First-principles data

Q: What does GGA-PBEsol give for ScNiLiAl [Imm2]?
A: The volume is 14.3 Å³ per atom.

Task: estimate the r²SCAN result for Mo4As5P [Cm].
Answer: volume 17.4 Å³ per atom

Q: What does r²SCAN give for Ba2Lu4O9Sr [R32, rhombohedral]?
A: The volume is 16.0 Å³ per atom.

Task: estimate the GGA-PBEsol result for NbO4Sr2 [I4/mmm, tetragonal].
Answer: volume 14.3 Å³ per atom

Task: estimate the GGA-PBEsol result for V4GaS8 [F-43m].
Answer: volume 16.5 Å³ per atom
As measured, it has a volume of 17.34 Å³/atom (diffraction).

Q: What does r2SCAN+D3(BJ) give for HfTaCN [P3m1]?
A: The volume is 11.3 Å³ per atom.

Task: estimate the r²SCAN result for CoSb2-type rhodium diphosphide.
Answer: volume 15.1 Å³ per atom

Q: What does GGA-PBEsol give for AlB2NSb2 [Cm, monoclinic]?
A: The volume is 15.7 Å³ per atom.

Task: estimate the HSE result for FrH2Na [P4/nmm, tetragonal].
Answer: volume 23.6 Å³ per atom

Q: What does GGA-PBEsol give for Al2Ru8TaZr5 [P2/m, monoclinic]?
A: The volume is 15.8 Å³ per atom.

Task: estimate the r²SCAN result for CsOsF6 [R-3m].
Answer: volume 18.4 Å³ per atom

Task: estimate the GGA-PBEsol result for Sc3SiSe [P21/m].
Answer: volume 21.2 Å³ per atom

Task: estimate the SevenNet-0 (machine-learned potential) result for Mg2NbN3 [C2/c].
Answer: volume 12.6 Å³ per atom

Q: What does HSE06+D3 give for GaIn3Se2Te2 [Pm, monoclinic]?
A: The volume is 32.2 Å³ per atom.

Q: What does GGA-PBEsol give for PdPt3Si4 [Pm, monoclinic]?
A: The volume is 14.8 Å³ per atom.

Task: estimate the r²SCAN result for Co6GeNb4Si [P-6m2, hexagonal].
Answer: volume 12.7 Å³ per atom

Task: estimate the PET-MAD-S 1.6+D3(BJ) (machine-learned potential) result for Bi2Se3 [P-3m1].
Answer: volume 29.3 Å³ per atom
When Bi2Se3 (R-3m) is measured, the volume is 28.38 Å³/atom (diffraction).

Q: What does PET-OMAD-S (machine-learned potential) give for BCP2Ru4Y2 [C2/m, monoclinic]?
A: The volume is 14.4 Å³ per atom.

Q: What does SevenNet-l3i5 (machine-learned potential) give for IrSiTi [Pnma, orthorhombic]?
A: The volume is 14.7 Å³ per atom.

Q: What does EAM (force field) give for AuNi [P4/nmm, tetragonal] (remark: doubtful: it relaxed to a cell whose proportions differ from the given one's by over 8%)?
A: The volume is 14.0 Å³ per atom.

Task: estimate the r²SCAN result for CuPt2W [Cmmm, orthorhombic].
Answer: volume 14.4 Å³ per atom

Task: estimate the PET-OMAD-S (machine-learned potential) result for Au2Ir2Mg8Rh3Ru [Pm, monoclinic].
Answer: volume 15.0 Å³ per atom

Q: What does r²SCAN give for Au4Cu5Zn [C2/m, monoclinic]?
A: The volume is 14.2 Å³ per atom.

Task: estimate the GGA-PBEsol result for As6Os7Ru2 [R3, rhombohedral].
Answer: volume 15.2 Å³ per atom

Task: estimate the GGA-PBEsol result for AgCuNi4 [P-1, triclinic].
Answer: volume 11.6 Å³ per atom

Task: estimate the GGA-PBEsol result for Ge2PtTi [Pmc21, orthorhombic].
Answer: volume 16.3 Å³ per atom

Q: What does r²SCAN give for Co4RhRu3 [Pmm2, orthorhombic]?
A: The volume is 12.3 Å³ per atom.

Task: estimate the vdW-DF3-opt1 result for C2La3Si2 [I4/mmm, tetragonal].
Answer: volume 21.0 Å³ per atom

Q: What does GGA-PBEsol give for NNp2Sb [R-3m, rhombohedral]?
A: The volume is 19.1 Å³ per atom.

Q: What does GGA-PBEsol give for AsCNbTi [P-6m2, hexagonal]?
A: The volume is 13.4 Å³ per atom.

Task: estimate the HSE result for roterbärite (BiCuPdSe3).
Answer: volume 23.6 Å³ per atom
Experiment gives it a volume of 22.66 Å³/atom (diffraction).

Q: What does PET-OMAD-S (machine-learned potential) give for tetragonal silver tantalate?
A: The volume is 12.0 Å³ per atom.
Experiment gives AgTaO3 (R3c) a volume of 12.10 Å³/atom (diffraction).